Calculated properties

USiO5 in P4/n by DFT (r2SCAN) -> calculated E_g^dir 2.08 eV
CsCuSe in Cmcm by DFT (r2SCAN) -> E_form -0.8 eV/atom
Fe2TiI6 in C2/m by r2SCAN+U+rVV10 -> cell volume per atom 33 Å³ per atom
Yb3ZrF10 in Cmcm by PBE0 -> cell volume per atom 13 Å³ per atom
IrZnGe in P4/nmm, no spin by DFT (r2SCAN) -> D_calc 11.51 g/cm³, E_coh per atom 4.41 eV/atom, density of states at the Fermi level 0.30 per eV per atom
K2TiWO6 in P4mm by hybrid DFT (HSE06) -> calculated E_g^dir 2.95 eV, D_calc 4.62 g/cm³, formation energy with respect to competing phases 56 meV atom⁻¹
Hf3Ir2Pt7 in P4/mmm by DFT (r2SCAN) -> bulk modulus B_0 260 GPa
double perovskite strontium copper tungstate by hybrid DFT (HSE06) -> cell volume per atom 12 Å³ per atom [measured: volume 12.40 Å³/atom (diffraction)]
Cu2BeGeTe4 in I-4 by hybrid DFT (HSE06) -> calculated E_g^dir 1.02 eV
MgTeO3 (magnesium tellurite) in R-3 by DFT (r2SCAN) -> high-frequency dielectric constant ε_∞ (r2SCAN) 3.27
CsAgTiO3 in C2/c by hybrid DFT (HSE06) -> calculated E_g^dir 3.19 eV, D_calc 4.76 g/cm³, formation energy with respect to competing phases 30 meV atom⁻¹
CaCd2Ge2 in I4/mmm by DFT (r2SCAN) -> D_calc 5.95 g/cm³, formation energy with respect to competing phases 64 meV atom⁻¹, E_coh per atom 2.68 eV/atom, density of states at the Fermi level 0.38 per eV per atom